Calculated properties

Q: What does hybrid DFT (HSE06) give for MgHgZn2Te4 (space group P-4m2) (-2.25% uniaxial strain along [100])?
A: The calculated bandgap is 1.39 eV.

Task: estimate the HSE06@PBE result for In4Al3GaS12 (space group R3).
Answer: calculated bandgap 1.85 eV

Q: What does r2SCAN+D3(BJ) give for orthorhombic AuInO (space group Cmme, no. 67)?
A: The calculated bandgap is 0.00 eV.

Q: What does DFT (r2SCAN) give for ScAlO3 (space group R32)?
A: The calculated bandgap is 5.05 eV.

In experiments on unstrained HfS2 (1T octahedral layered, P-3m1), the band gap is 1.96 eV.
Q: What does HSE06@PBE give for 1T-HfS$_{2}$ (space group P$\bar{3}$m1, no. 164) (-2% biaxial strain in the (0001) plane)?
A: The calculated bandgap is 1.56 eV.

Task: estimate the mBJ result for monoclinic AlScCu$_{2}$O$_{4}$ (space group C2/m, no. 12).
Answer: calculated bandgap 2.15 eV

Q: What does RPBE give for a nanosheet of SnHfS$_{4}$?
A: The calculated bandgap is 0.44 eV.

Q: What does r2SCAN+rVV10 give for tetragonal Fe$_{2}$YSi$_{2}$ (space group I4/mmm, no. 139)?
A: The calculated bandgap is 0.00 eV.

Task: estimate the AM05 result for orthorhombic InNiZr$_{2}$Li (space group Cmmm, no. 65).
Answer: calculated bandgap 0.00 eV

Q: What does SCAN give for Mg2PCl (space group R3m) (-2.4% biaxial strain in the (0001) plane)?
A: The calculated bandgap is 0.52 eV.

Task: estimate the r2SCAN0 result for hexagonal CuAuK$_{6}$O$_{2}$ (space group P$\bar{6}$m2, no. 187).
Answer: calculated bandgap 2.60 eV

As measured, YS (Fm-3m) at ambient pressure has a band gap of 0 eV (a metal, no gap).
Q: What does DFT (PBE) give for rocksalt YS (at 1 GPa)?
A: The calculated bandgap is 0.00 eV.

Experiment gives AlLaO3 (amorphous) at ambient pressure a band gap of 5.6 eV.
Task: estimate the BLYP result for cubic AlLaO$_{3}$ (space group Pm$\bar{3}$m, no. 221) (at 9 GPa).
Answer: calculated bandgap 3.69 eV

Task: estimate the BLYP result for rhombohedral Sn$_{2}$CuAuNi$_{4}$ (space group R$\bar{3}$m, no. 166) (-3.6% biaxial strain in the (10-10) plane).
Answer: calculated bandgap 0.00 eV

Q: What does HSE06@PBE give for orthorhombic PbGeSSe (space group Pmc2$_{1}$, no. 26) (-1.5% biaxial strain in the (010) plane)?
A: The calculated bandgap is 1.12 eV.

Q: What does HSE06@PBE give for trigonal AlYIn$_{2}$N$_{4}$ (space group P3m1, no. 156) (+2.25% biaxial strain in the (0001) plane, other dimensions held)?
A: The calculated bandgap is 1.43 eV.

Task: estimate the DFT (PBEsol) result for tetragonal ScAsO$_{4}$ (space group I$\bar{4}$, no. 82) (remark: doubtful).
Answer: calculated bandgap 4.66 eV

Task: estimate the GLLB-SC result for Pb2ZrTiO6 (space group P4mm) (-3% uniaxial strain along [110], other dimensions held).
Answer: calculated bandgap 3.13 eV

Q: What does DFT (PBE) give for Ti4Co7Al6 (space group Im-3m)?
A: The calculated bandgap is 0.00 eV.

Task: estimate the DFT-LDA result for monoclinic Al$_{5}$Cu$_{4}$Ag (space group C2/m, no. 12).
Answer: calculated bandgap 0.00 eV

Q: What does DFT-LDA give for rhombohedral Nb$_{3}$ZrC$_{4}$ (space group R$\bar{3}$m, no. 166) (+2% biaxial strain in the (0001) plane)?
A: The calculated bandgap is 0.00 eV.

Task: estimate the HSE06@PBE result for In2GeSiO7 (space group Cm) (+2.4% biaxial strain in the (001) plane).
Answer: calculated bandgap 4.02 eV

In the lab, In0.75Ga0.25P (P63mc) shows a band gap of 1.6 eV (nanostructure, 10 K, photoluminescence assigned to band-to-band emission).
Task: estimate the GLLB-SC result for cubic ordered In$_{0.75}$Ga$_{0.25}$P (space group P$\bar{4}$3m, no. 215) (+2.4% biaxial strain in the (111) plane).
Answer: calculated bandgap 0.94 eV

In the lab, HfO2 (phase not stated) shows a band gap of 5.8 eV (approximate).
Task: estimate the vdW-DF-cx result for rutile HfO$_{2}$ (space group P4$_{2}$/mnm, no. 136).
Answer: calculated bandgap 3.91 eV